Q: What does DD-r²SCANH give for BeCN2 (space group I-4m2) (+3% isotropic strain within the (001) plane)?
A: The calculated electronic band gap is 6.42 eV.

Experimentally, Fe3Sn (P63/mmc) has a saturation moment per atom of 1.7 μB (single crystal, 2 K, SQUID magnetometry).
Q: What does SCAN+rVV10 give for D019 Fe3Sn?
A: The total magnetic moment per atom is 1.96 μB per atom.

Q: What does r2SCAN give for InGaAl2Sb2As2 (space group Cm) (ε = +3.6% along [010], all other strain components zero)?
A: The lowest Γ-point phonon frequency excluding acoustic modes (imaginary reported as negative) is 45.16 cm⁻¹.

In experiments on SnSb2Te4 (R-3m), the highest zone-centre phonon is 160.9 cm⁻¹ (Raman scattering).
Task: estimate the rVV10 result for SnSb2Te4 (space group R-3m) (remark: without LO-TO splitting).
Answer: maximum zone-center phonon frequency (no LO-TO splitting) 153 cm⁻¹